First-principles data

Task: estimate the RPBE result for tetragonal SnTiSe₄ [I4̄].
Answer: theoretical energy band gap 0.61 eV

Task: estimate the MACE-MPA-0 (machine-learned potential) result for trigonal YLuAl₂O₆ [P3̄m1] (biaxially strained by -3.6% in the (0001) plane).
Answer: average volume per atom 11.3 A^3/atom

Q: What does GGA-PBEsol give for NbZr2O6 [I4/mmm]?
A: The cell parameter a is 3.563 angstrom, the lattice constant c is 15.00 angstrom, the ρ_calc is 6.476 g/cm^3 and the mean nearest-neighbor separation is 2.168 angstrom.

Task: estimate the HSE06 result for wurtzite gallium arsenide.
Answer: theoretical smallest direct gap 1.405 eV
Experimentally, GaAs (zincblende, F-43m) has a band gap of 1.42 eV (300 K, spectroscopic ellipsometry).